ZrSiO4 (I41/amd): theory against experiment

C12: measured: 68.1 GPa (single crystal, 295 K, adiabatic); 69.7 GPa (zircon, single crystal, 298 K, nonmetamict) | calculated: r2SCAN+D4 67.3 GPa; PBE0 66.7 GPa; r2SCAN meta-GGA 66.3 GPa; SCAN 66.2 GPa; vdW-DF3-opt2 65.3 GPa; PET-OMAD-S (machine-learned potential) 63.05 GPa; r2SCANh 68.5 GPa; rigid-ion Morse (force field) 113.2 GPa; DFT (PBEsol) 68.03 GPa; rev-vdW-DF2 64.1 GPa; HSE06 hybrid DFT 66.32 GPa; DFT (PBE) 58.4 GPa; rVV10 60 GPa; DFT-LDA 74.4 GPa
Electronic dielectric constant: measured: 3.84 (zircon, above 10^12 Hz) | calculated: PBE0 3.66; HSE06 with independent particles, by independent particles on HSE06's bands 3.47; DFT (PBEsol) 4.19; r2SCAN+D3(BJ) 3.873; DFT-LDA 4.16; r2SCAN shifted to the HSE06 gap 3.57; HSE06, on the structure from r2SCAN 3.69; HSE06 hybrid DFT 3.68; BLYP 4.11; r2SCAN0 3.52; r2SCAN with independent particles and G0W0's gap, on the r2SCAN structure 3.4; DFT (PBE) 4.161; r2SCAN meta-GGA 3.877; r2SCAN with independent particles and r2SCAN's gap, on the r2SCAN structure 3.88
Transverse speed of sound: measured: 4.828 km/s (zircon, single crystal, 298 K, Hill average from single-crystal elastic constants, ultrasonic pulse) | calculated: rigid-ion Morse (force field) 5.045 km/s; r2SCAN, from the elastic constants 4.79 km/s; DFT-LDA 4.736 km/s; SevenNet-0 (machine-learned potential) 4.495 km/s; HSE06 hybrid DFT 4.812 km/s; r2SCAN meta-GGA 4.815 km/s; PET-OMAD-S (machine-learned potential) 4.622 km/s; MACE-MPA-0+D3(BJ) (machine-learned potential) 4.552 km/s; DFT (PBEsol) 4.678 km/s